Crystal  Symmetry  Case  Theory  Remark  Result  experimental value
SiC  No. 166  -  GFN1-xTB (tight binding)  without LO-TO splitting  highest zone-center phonon frequency 835 cm-1  SiC (3C (zinc blende), F-43m): highest zone-centre phonon = 797.5 cm⁻¹ (292 K, FTIR reflectance)
Nb2O5  No. 59  +2.25% biaxial strain in the (010) plane, other dimensions held  r²SCAN  -  mean distance to the nearest neighbour 1.864 Å; shortest distance from O to its first shell of neighbours 1.769 Å; longest distance from O to its first shell of neighbours 2.200 Å  -
MoSSe  No. 187  -  GW (G0W0@LDA)  doubtful  calculated band gap 0.65 eV  MoSSe (P3m1): optical gap = 1.68 eV (film, 1 layer, photoluminescence)
NiAs-type MoN  P63/mmc  +2% uniaxial strain along [1-100]  GGA-PBE  -  volume 10.1 Å³/atom  unstrained MoN (P63mc): volume = 10.01 Å³/atom (diffraction)
TlCu2Se2  No. 139  -  GGA-PBEsol  -  lowest optical phonon at the zone centre (negative if imaginary) 40.42 cm⁻¹  -
Pt3Rb2S4  No. 69  -  CHGNet 0.3.0 (machine-learned potential)  -  volume 26.7 Å³/atom  volume = 25.59 Å³/atom (diffraction)
alpha-InCuSe2  -  at 1 GPa  GGA-PBE  -  lowest optical phonon at the zone centre (negative if imaginary) 55.12 cm⁻¹  -
SnIn  No. 194  -  WC  -  lowest optical phonon at the zone centre (negative if imaginary) 75.69 cm⁻¹  -
In3AgNi  No. 156  +1% biaxial strain in the (10-10) plane, other dimensions held  GGA-PBE  -  mean distance to the nearest neighbour 2.762 Å; shortest distance from Ni to its first shell of neighbours 2.722 Å; longest distance from Ni to its first shell of neighbours 3.144 Å  -
InCoGd4  No. 216  -  PBE+U  -  lattice constant a 13.70 Å  -
TlGaSeTe  P3m1  -  PBE+D3(BJ)  -  lattice constant a 4.094 Å; lattice constant c 16.59 Å; density 6.630 g/cm³; mean distance to the nearest neighbour 2.663 Å; shortest distance from Tl to its first shell of neighbours 2.622 Å; longest distance from Tl to its first shell of neighbours 2.859 Å  -
Ni2GeSi  P21/m  at 2.5 GPa  PET-OMAD-S (machine-learned potential)  -  volume 12.3 Å³/atom  -
Al2Sc2YN5  No. 160  +1.5% biaxial strain in the (10-10) plane  MACE-MPA-0+D3(BJ) (machine-learned potential)  -  energy relative to the unstrained cell 6.083 meV/atom; mean in-plane stress, positive in tension 5.942 GPa  -
Sn2ZrHfO6  R3m  -  r²SCAN  -  hole mass (harmonic mean over directions) 0.965 m_e  -
NbWO4  Pmn21  -  GGA-PBE  -  formation energy -2.19 eV/atom  -
Al3Cu3Ni2  No. 12  +3% biaxial strain in the (010) plane  EAM (force field)  -  volume 13.9 Å³/atom  -
Be2RbBO3F2  No. 155  -  HSE06@PBE  -  calculated smallest direct gap 7.669 eV  optical gap = 8.18 eV (UV absorption edge)
Zr4Hf3Ge  No. 25  -  MACE-MPA-0 (machine-learned potential)  without LO-TO splitting  highest zone-center phonon frequency 130 cm-1  -
Sr2RuNbO6  P4/mmm  -  GGA-PBEsol  -  density of states within about 0.2 eV of the Fermi level 0.285 states/eV per atom; spin polarisation near the Fermi level -1.73 %; largest spin moment on one atom 0.508 μB  -
Al4P2AsSb  Pmm2  -3% biaxial strain in the (010) plane, other dimensions held  PET-OMat-S (machine-learned potential)  -  energy relative to the unstrained cell 22.93 meV/atom; mean in-plane stress, positive in tension -5.492 GPa  -
AlCl2  No. 52  on the lattice of GaCl2  GGA-PBEsol  -  mean distance to the nearest neighbour 2.284 Å; mean distance from the Al site to its first shell of neighbours 2.806 Å  -
AlB2As3  No. 164  -  optB88-vdW  -  calculated band gap 0.00 eV  -
ordered ZnS0.5Se0.5  No. 156  -  LDA  -  mean electron effective mass 0.14 m_e  -
Mo2S3Te  P-6m2  P3m1 order with 15% unlike pairs  MACE-MPA-0+D3(BJ) (machine-learned potential)  -  energy relative to the P3m1 order with 20% unlike pairs -1.755 meV/atom  -
NiMnF4  No. 65  -2.4% uniaxial strain along [100], other dimensions held  PBE+U  -  calculated band gap 3.25 eV  -
GaFeCs2S4  No. 5  +1.5% biaxial strain in the (001) plane  WC  -  largest spin moment on one atom 3.521 μB  -
Hf3Si3N8  No. 159  -  GGA-PBE  doubtful: it includes the strain energy of another functional's geometry  formation energy -1.26 eV/atom  -
Ga3Sb2As  No. 156  -  GGA-PBEsol  -  density 5.485 g/cm³; mean distance to the nearest neighbour 2.548 Å; lattice constant a 4.223 Å; lattice constant c 10.34 Å; mean distance from the Sb site to its 4 nearest neighbours 2.619 Å  -
ordered Ge0.25Si0.75  No. 115  +2.4% biaxial strain in the (100) plane  GFN1-xTB (tight binding)  -  volume 23.3 Å³/atom  -
Sc3P2  P4/m  -1.5% biaxial strain in the (001) plane  SevenNet-l3i5 (machine-learned potential)  -  volume 18.8 Å³/atom  -
Zr2CSi  No. 25  -  GGA-PBE  -  density 5.521 g/cm³; mean distance to the nearest neighbour 2.446 Å; lattice constant a 3.057 Å; lattice constant b 3.222 Å; lattice constant c 6.796 Å; mean distance from the Zr site to its first shell of neighbours 2.372 Å  -
ordered Sn0.2Ge0.8Te  No. 139  -  r²SCAN  doubtful: it includes the strain energy of another functional's geometry  formation energy -0.03 eV/atom  -